First-principles data

In experiments on InS (Pnnm), the volume is 23.29 Å³/atom (diffraction). According to PBE+D3(BJ), hexagonal indium(II) sulfide (InS) in P63/mmc (input structure: wurtzite (B4)) has a volume per atom of 27.1 Å3/atom. At the SevenNet-l3i5 (machine-learned potential) level, Cu3ZnF8 in Cmmm shows a volume per atom of 11.8 Å3/atom. According to PET-OMat-S (machine-learned potential), RbScHf2O6 in Amm2 has a volume per atom of 14.2 Å3/atom. Experiment gives CaSnO3 (Pm-3m) a volume of 10.97 Å³/atom (diffraction). At the r2SCAN level, rhombohedral calcium metastannate (CaSnO3) in R3m shows a volume per atom of 13.1 Å3/atom. According to PBE, orthorhombic ordered Ge0.875Si0.125 in Cmm2 ((001) in-plane biaxial strain of -1%) has a volume per atom of 23.6 Å3/atom. According to SevenNet-l3i5+D3(BJ) (machine-learned potential), tetragonal LuSi2NbO8 in I-4m2 ((001) in-plane biaxial strain of +3%) has a volume per atom of 11.4 Å3/atom. According to PBE+D3(BJ), trigonal ordered AgGaS0.5Se1.5 in P3m1 has a volume per atom of 23.6 Å3/atom. According to r2SCAN, tetragonal PbPtSeTe in P4/mmm has a volume per atom of 24.8 Å3/atom. According to PBEsol, tetragonal ordered Mg0.25Hg0.5Zn0.25Se in P-4m2 has a volume per atom of 26.5 Å3/atom. Measurements on Rb2SnCl6 (Fm-3m) find a volume of 28.94 Å³/atom (diffraction). At the PBE level, vacancy-ordered double perovskite rubidium hexachlorostannate(IV) in Fm-3m shows a volume per atom of 31.7 Å3/atom. According to PET-OMAD-S (machine-learned potential), orthorhombic Sn3S2Se in Immm ((100) in-plane biaxial strain of -1%) has a volume per atom of 24.2 Å3/atom. According to r2SCAN, tetragonal ordered Hf0.5Ti1.5NbN3 in P4/mmm has a volume per atom of 10.3 Å3/atom. At the PBE level, SnSiO4 in I-4 shows a volume per atom of 18.5 Å3/atom. According to PET-OMat-S (machine-learned potential), trigonal Co2Rh in P-3m1 has a volume per atom of 12.2 Å3/atom. Experiment gives NbSi2 (P6222) a volume of 14.60 Å³/atom (diffraction). According to PBE, C11b niobium disilicide in I4/mmm has a volume per atom of 14.8 Å3/atom. According to PBEsol, orthorhombic Pb3SnC2Ge2 in Pmm2 has a volume per atom of 23.7 Å3/atom.